{"formula": "thallium lead triiodide", "sg": "Cmcm", "experimental value": "a = 4.625, b = 14.885, c = 11.857 Å (diffraction, on the paper's own axes)", "xc": "r2SCAN", "lattice constant a [Å]": 4.662, "lattice constant b [Å]": 15.213, "lattice constant c [Å]": 11.913}
{"formula": "defect chalcopyrite mercury gallium sulfide", "case": "at the r2SCAN geometry", "experimental value": "band gap = 2.84 eV", "xc": "QSGW with the vertex", "calculated band gap [eV]": 3.12}
{"formula": "Tl2TeBr6", "sg": "P4/mnc", "case": "after r2SCAN+rVV10 structural relaxation", "experimental value": "optical gap = 2.06 eV (optical)", "xc": "DD-r2SCANH with spin-orbit coupling", "calculated least direct gap [eV]": 3.13}
{"formula": "forsterite (Mg2SiO4)", "sg": "Pnma", "case": "on the r2SCAN structure", "experimental value": "band gap = 8.4 eV (forsterite, single crystal)", "xc": "DD-r2SCANH", "calculated band gap [eV]": 8.98}
{"formula": "fluorite-type SrCl2", "sg": "Fm-3m", "case": "on the r2SCAN+rVV10 structure", "experimental value": "refractive index = 1.65 (at 589 nm)", "xc": "r2SCAN+rVV10 with independent particles and r2SCAN+rVV10's gap, at 589 nm", "refractive index": 1.77, "birefringence": 0.000}
{"formula": "CsTmCdTe3", "sg": "Cmcm", "experimental value": "band gap = 2.01 eV (orthorhombic)", "xc": "r2SCAN", "remark": "4f levels left out", "calculated least direct gap [eV]": 1.95}
{"formula": "Ti2InC", "sg": "P6_3/mmc", "experimental value": "bulk modulus = 148 GPa (MAX phase)", "xc": "AM05", "bulk modulus [GPa]": 139}
{"formula": "Ti3AlC2", "sg": "P63/mmc", "experimental value": "highest zone-centre phonon = 658 cm⁻¹ (Raman scattering)", "xc": "PET-OMat, harmonic, on a structure that the potential relaxed and DFT didn't", "remark": "without LO-TO splitting", "highest zone-center phonon frequency [cm⁻¹]": 655}
{"formula": "K2Si2O5", "sg": "Cc", "experimental value": "formation enthalpy = -2508.7 kJ/mol (monoclinic, 298 K)", "xc": "r2SCAN+rVV10", "formation energy [eV per atom]": -2.77}
{"formula": "B1 sodium fluoride", "experimental value": "refractive index = 1.327 (villiaumite, at 589 nm)", "xc": "RPBE", "remark": "of the electrons alone, at long wavelengths", "refractive index": 1.35, "birefringence": 0.000}
{"formula": "NaBrO3", "sg": "P213", "experimental value": "volume = 15.09 Å³/atom (diffraction)", "xc": "optB88-vdW", "volume [Å³ per atom]": 14.9}
{"formula": "zinc blende boron monophosphide", "case": "at the r2SCAN geometry", "experimental value": "BP (F-43m): smallest direct gap = 4.25 eV (film, photo- and electroreflectance)", "xc": "an optimally tuned hybrid", "calculated least direct gap [eV]": 4.40}
{"formula": "LiIn", "sg": "Fd-3m", "experimental value": "C44 = 26.66 GPa (single crystal, 293 K, ultrasonic)", "xc": "optB88-vdW", "elastic constant C33 [GPa]": 34.1, "elastic constant C44 [GPa]": 24.2, "elastic constant C66 [GPa]": 24.2}
{"formula": "uranium(III) nitride", "sg": "Fm-3m", "experimental value": "formation enthalpy = -68.5 kcal/mol (rock-salt (B1), 298 K)", "xc": "revPBE", "formation energy [eV per atom]": -1.18}
{"formula": "yttrium iron garnet", "sg": "Ia-3d", "experimental value": "shear modulus = 78.33 GPa (garnet, cubic, 293 K, Hill average of single-crystal constants, ultrasonic pulse), Young's modulus = 201.7 GPa (garnet, 296 K, Hill average of single-crystal stiffnesses), Poisson's ratio = 0.294 (garnet, 293 K, Hill average of single-crystal elastic constants, ultrasonic pulse), C11 = 269 GPa (garnet, single crystal, 300 K), C12 = 107.7 GPa (garnet, single crystal, 298 K)", "xc": "r2SCANh", "isotropic shear modulus [GPa]": 79.2, "isotropic Young's modulus [GPa]": 206, "isotropic Poisson's ratio": 0.298, "elastic constant C11 [GPa]": 277, "elastic constant C12 [GPa]": 116, "elastic constant C13 [GPa]": 116}
{"formula": "pyrochlore-type lanthanum zirconium oxide", "experimental value": "bulk modulus = 171 GPa (pyrochlore, 298 K, value for fully dense material, ultrasonic pulse-echo)", "xc": "PBEsol", "bulk modulus [GPa]": 169}
{"formula": "fluorite ceric oxide", "experimental value": "C44 = 60 GPa (Brillouin scattering)", "xc": "r2SCAN+D3", "elastic constant C33 [GPa]": 369, "elastic constant C44 [GPa]": 57.7, "elastic constant C66 [GPa]": 57.7}
{"formula": "Mn4Nb2O9", "sg": "P-3c1", "experimental value": "volume = 10.96 Å³/atom (diffraction)", "xc": "PBE+D3", "remark": "D3 may have made this false", "volume [Å³ per atom]": 11.6}
{"formula": "perovskite terbium scandate", "experimental value": "volume = 12.39 Å³/atom (diffraction)", "xc": "SCAN", "volume [Å³ per atom]": 12.2}
{"formula": "Mn7SiO12", "sg": "I4_1/acd", "xc": "r2SCAN+D4", "spin moment of Mn [μB]": 4.09}
{"formula": "zircon erbium vanadate", "experimental value": "C33 = 313 GPa (Brillouin scattering), C44 = 50.1 GPa (Brillouin scattering), C66 = 17.7 GPa (Brillouin scattering)", "xc": "revPBE", "elastic constant C33 [GPa]": 286, "elastic constant C44 [GPa]": 43.9, "elastic constant C66 [GPa]": 21.2}
{"formula": "SmBiW2O9", "sg": "Pnma", "experimental value": "a = 32.38, b = 5.664, c = 3.996 Å (293 K, diffraction, on the paper's own axes)", "xc": "revPBE", "lattice constant a [Å]": 33.095, "lattice constant b [Å]": 5.768, "lattice constant c [Å]": 4.099}
{"formula": "rock-salt VN", "sg": "Fm-3m", "experimental value": "a = 4.17 Å (NaCl type)", "xc": "PBE", "lattice constant a [Å]": 4.116}
{"formula": "Cs2AgBiCl6 double perovskite", "sg": "Fm-3m", "experimental value": "volume = 31.43 Å³/atom (293 K, diffraction)", "xc": "BEEF-vdW", "volume [Å³ per atom]": 34.2}
{"formula": "pyrite-type SiAs2", "sg": "Pa-3", "experimental value": "SiAs2 (Pbam): formation enthalpy = -11.1 kJ/mol, or -0.03835 eV/atom (298 K, direct synthesis drop calorimetry)", "xc": "B3LYP", "formation energy [eV per atom]": 0.24}
{"formula": "CaFe4Sb12 skutterudite", "experimental value": "a = 9.171 Å (skutterudite)", "xc": "r2SCAN", "lattice constant a [Å]": 9.204}
{"formula": "matlockite-type lead bromide fluoride", "xc": "r2SCAN+D3", "elastic constant C33 [GPa]": 44.5, "elastic constant C44 [GPa]": 22.2, "elastic constant C66 [GPa]": 31.7}
{"formula": "K2AgIn3Se6", "sg": "C2/c", "xc": "rVV10", "formation energy [eV per atom]": -0.72}
{"formula": "MnP-type chromium monoarsenide", "xc": "PBE0", "bulk modulus [GPa]": 103}
{"formula": "VMoO5", "sg": "P4/n", "xc": "rev-vdW-DF2", "remark": "in its own antiferromagnetic order", "net magnetic moment [μB per atom]": 0.00}
{"formula": "Na2MnGe2Se6", "sg": "I4/mcm", "xc": "vdW-DF3-opt2", "calculated least direct gap [eV]": 0.96}
{"formula": "potassium iodide", "sg": "Fm-3m", "case": "after r2SCAN+rVV10 structural relaxation", "experimental value": "band gap = 6.0 eV (rocksalt)", "xc": "G0W0 from r2SCAN, plus r2SCAN's shift by spin-orbit coupling", "calculated band gap [eV]": 6.27}